DFT results

LaPd3S4 (Pm-3n), neutral B interstitial, 32-atom cell | PBEsol+DMFT | largest long-lived d-shell local moment in the paramagnetic state: 0.091 μB | maximum short-time (τ = 0) d-shell moment: 0.893 μB
diiron silicide (Fe2Si) (P-3m1), Pb_Si, 1 in 12 | PET-OMat-S (machine-learned potential) | energy of substitution: 4.41 eV
lanthanum yttrium oxide La3YO6 (P-6m2), neutral v_La (site 2 of 3), 30-atom cell, from the pure elements | DFT (PBEsol) | formation energy: 9.73 eV
iridium cobalt lead oxide IrCoPbO6 (P312), neutral v_O, 27-atom cell | hybrid DFT (HSE06) | mean density of states in a window of roughly ±0.4 eV centred on EF: 0.083 states/eV per atom | spin polarisation in the vicinity of the Fermi level: 23.13 % | maximum spin magnetic moment on a single atom: 1.145 μB
strontium ruthenium cobalt oxide SrRuCoO6 (P312), neutral v_O, 27-atom cell | TM | computed HOMO-LUMO energy gap ΔEHL: 0.127 eV
indium gallium arsenide InGa4As5 (I-4m2), (100) facet, 4.1 Å film | hybrid DFT (HSE06) | computed minimum direct band gap: 1.975 eV [measured: Ga0.8In0.2As (alloy, F-43m): band gap 1.13 eV (film, 300 K, direct; epitaxial single crystal on (100) GaAs, n = 1e17-1e18 cm-3, electroreflectance)]
Zn6Mg2Cs2As3P3 (C2) | DFT (r2SCAN) | average distance from As to its 4 nearest neighbors: 2.557 Å | average distance from P to its 4 nearest neighbors: 2.480 Å
cesium potassium palladium hydride CsKPdH6 (F-43m) | LAK | volume per atom: 18.2 Å^3/atom
AgAsO3 (C2/m) | MACE-MPA-0 (machine-learned potential) | volume per atom: 13.0 Å^3/atom [measured: AgAsO3 (Pca21): volume 13.57 Å³/atom (diffraction)]
LaGa (Cmcm) | DFT (PBEsol) | Debye temperature (elastic): 255.2 K
Sr2CaGa2Ge2 (Immm), neutral Ca-on-Sr antisite, 35-atom cell | DFT (r2SCAN) | mean density of states in a window of roughly ±0.4 eV centred on EF: 0.272 states/eV per atom
FrAsH (C2/m) | DFT (PBEsol) | computed widest DOS gap near the Fermi level EF: 0.248 eV | computed HOMO-LUMO energy gap ΔEHL: 0.248 eV